Simulation summary

According to r2SCAN+rVV10, MgI2 (Cmce) has an E_f of -1.22 eV per atom. When MgI2 (P-3m1) is measured, the formation enthalpy is -364.1 kJ/mol (quoted from a thermochemical compilation).

According to DFT (r2SCAN), KSb(PO4)2 (R-3m) has an E_f of -2.08 eV per atom.

At the DFT (PBE) level, B2Co3Hf (R-3m) shows a mass density of 10.28 g/cm^3, an E_compound − E_competing phases of -75 meV atom⁻¹, a cohesive energy Ec of 6.26 eV per atom and a DOS(EF) of 0.37 per eV per atom.

At the r2SCAN+rVV10 level, BrCl2IZr2 (P-1) shows a magnetization M of 0.00 Bohr magnetons per atom.

According to r2SCAN+U, Co2K3O5 (P1) (remark: the magnetic order is undecided) has a magnetization M of 0.10 Bohr magnetons per atom.

According to r2SCAN+rVV10, CoK2Mn2S4 (C222) has a largest atom-resolved magnetic moment of 3.98 μ_B, a μ_0M_s of 0.00 T and a min(E_non-FM) − EFM of -349.9 meV per magnetic atom.

According to vdW-DF-cx, PbBr2 (Fm-3m) has an E_f of -0.86 eV per atom. Experiment gives PbBr2 (Pnma) a formation enthalpy of -278.7 kJ/mol, or -0.9628 eV/atom (standard enthalpy quoted from a thermochemical table).

At the r2SCAN+rVV10 level, Au3Cs3Na2S4 (P2/m) shows a mass density of 5.19 g/cm^3 and a cohesive energy Ec of 3.29 eV per atom.

At the DFT (r2SCAN) level, LiMnTe2 (Pna21) shows a mass density of 4.34 g/cm^3, an E_compound − E_competing phases of 139 meV atom⁻¹, a cohesive energy Ec of 2.94 eV per atom and a DOS(EF) of 0.36 per eV per atom.

At the DFT (PBE) level, ErGePt2 (Pnma) (ISPIN = 1) shows a mass density of 14.29 g/cm^3 and a DOS(EF) of 0.36 per eV per atom.

At the DFT (r2SCAN) level, Ge2I6Ru (C2/m) shows a magnetization M of 0.00 Bohr magnetons per atom.

According to r2SCAN+D4, LaBi3O4Te2 (C2/m) has a V/N of 20.6 Å^3/atom.

According to DFT (PBE), B6Hg2O11 (P1) has a magnetization M of 0.00 Bohr magnetons per atom.

At the DFT (r2SCAN) level, MnCoP2 (Pmc21) shows a largest atom-resolved magnetic moment of 1.79 μ_B, a μ_0M_s of 0.00 T, a magnitude of the spin polarization at the Fermi level of 0.0 % and a min(E_non-FM) − EFM of -6 meV per magnetic atom.

According to DFT (r2SCAN), BaMnO4 (I41/amd) has a largest atom-resolved magnetic moment of 0.81 μ_B, a μ_0M_s of 0.11 T, a magnitude of the spin polarization at the Fermi level of 100 % and a min(E_non-FM) − EFM of 12.2 meV per magnetic atom.

At the r2SCAN+rVV10 with independent particles and HSE06's gap, where absorption reaches 1 per μm level, Ca2HfO4 (P2_1/c) (gap: HSE06, wavelength: 589, thickness: 500) (remark: by direct transitions alone, 0.18 eV above the indirect gap) shows an absorption onset (α = 1 μm⁻¹) of 6.20 eV.

According to DFT (r2SCAN), B5Mn3W2 (Cmcm) has a largest atom-resolved magnetic moment of 2.65 μ_B, a μ_0M_s of 0.96 T, a magnitude of the spin polarization at the Fermi level of 28 % and a min(E_non-FM) − EFM of 21 meV per magnetic atom.

According to hybrid DFT (HSE06), LiNdO2 (R-3m) (remark: 4f levels left out) has a calculated smallest direct band-gap energy Eg,dir of 5.79 eV.

According to DFT (PBE), PdSrTl2 (Cmcm) has a V/N of 26.8 Å^3/atom. In experiments on it, the volume is 25.20 Å³/atom (273 K, diffraction).

According to r2SCAN+U, Fe2O5P (I4_1md) has a mass density of 4.11 g/cm^3. In experiments on Fe2O5P (Pnma), the density is 4.18 g/cm³ (single crystal, direct density measurement).

At the hybrid DFT (HSE06) level, RbFeMo2O8 (P-3m1) shows a calculated E_gap of 3.89 eV.

According to DFT (r2SCAN), BeMg3Si2Y3 (P-62m) has an E_f of -0.47 eV per atom.

At the r2SCAN+U level, Co2(PO4)F (C2/m) shows a largest atom-resolved magnetic moment of 2.63 μ_B, a μ_0M_s of 0.00 T and a min(E_non-FM) − EFM of -8 meV per magnetic atom.

At the DFT (r2SCAN) level, AlFe2S4 (Fd-3m) (remark: the magnetic order is undecided) shows a magnetization M of 0.00 Bohr magnetons per atom.

According to DFT (r2SCAN), AsCdCs (P-6m2) has an E_f of -0.53 eV per atom.

At the r2SCAN+U+rVV10 level, TlMnO2(OH)·H2O (C2) shows a mass density of 5.26 g/cm^3 and an E_compound − E_competing phases of 59 meV atom⁻¹.

According to r2SCAN+U, LiFe5O8 (lithium ferrite) (F-43m) has a mass density of 4.64 g/cm^3. In the lab, LiFe5O8 (inverse spinel) shows a density of 4.752 g/cm³.

According to r2SCAN+rVV10, Mn3O6Tl (C2/m) has a mass density of 6.20 g/cm^3, an E_compound − E_competing phases of 209 meV atom⁻¹ and a cohesive energy Ec of 4.70 eV per atom.

According to PBE+U, MnNa4Ni3O8 (R-3m) has a magnetization M of 0.44 Bohr magnetons per atom.

At the hybrid DFT (HSE06) level, spinel cobalt orthotitanate (Fd-3m) shows a magnetization M of 0.86 Bohr magnetons per atom.

At the DFT (PBE) level, Sm2Rh15 (R-3m) shows an E_f of -0.20 eV per atom.

At the DFT (r2SCAN) level, CdCu2Se6 (Pnnm) shows a calculated E_gap of 0.00 eV.